DFT results

HSE run on NaLuO2 [P4/mmm] finished: computed minimum direct band gap = 2.91 eV
r2SCANh run on defect chalcopyrite zinc gallium selenide [I-4] finished: volume = 24.1 Å^3/atom
HSE run on β-sodium aluminum hexahydride [Fm-3m] finished: computed energy band gap = 3.51 eV
r²SCAN run on LiCoO2 [P-1] finished: formation energy per atom = -1.67 eV per atom [measured: LiCoO2 (R-3m): formation enthalpy -679.6 kJ/mol (powder, 300 K)]
r2SCAN+U run on orthorhombic CrZnF7 [Imma], element: Li finished: mean binding energy of lithium in the interstices = 6.03 eV per atom, average Li insertion potential vs. Li metal = 6.03 V, relative volume change on filling with lithium = 5.2 %, lithium uptake in atoms per formula unit = 1, energy of the Li-filled structure relative to competing phases = 22 meV/atom
HSEsol run on tetragonal CaLiCsTe2 [I-4m2] finished: volume = 37.4 Å^3/atom
r²SCAN run on tetragonal CdCaSr2 [P4mm] finished: volume = 41.3 Å^3/atom
r2SCAN+rVV10 run on orthorhombic rubidium germanium bromide [P2_12_12_1] finished: volume = 32.5 Å^3/atom [measured: RbGeBr3 (Pna21): volume 34.80 Å³/atom (diffraction)]
r²SCAN run on Zn3CoO4 [Pmn21] finished: largest atomic magnetic moment = 2.37 μB, magnetisation μ0M = 0.00 T, magnitude of the spin polarization at the Fermi level = 0.0 %, energy advantage of parallel spin alignment over the best alternative arrangement = -36 meV per magnetic atom
r²SCAN run on CaCrF4 [I4/mcm] finished: formation energy per atom = -3.50 eV per atom
HSEsol run on hexagonal AuRbTe [P6_3/mmc] finished: volume = 32.7 Å^3/atom [measured: volume 32.81 Å³/atom (diffraction)]
r2SCAN+U run on monoclinic WAgF8 [P2_1/m] finished: largest atomic magnetic moment = 0.49 μB, magnetisation μ0M = 0.00 T, energy advantage of parallel spin alignment over the best alternative arrangement = -89.9 meV per magnetic atom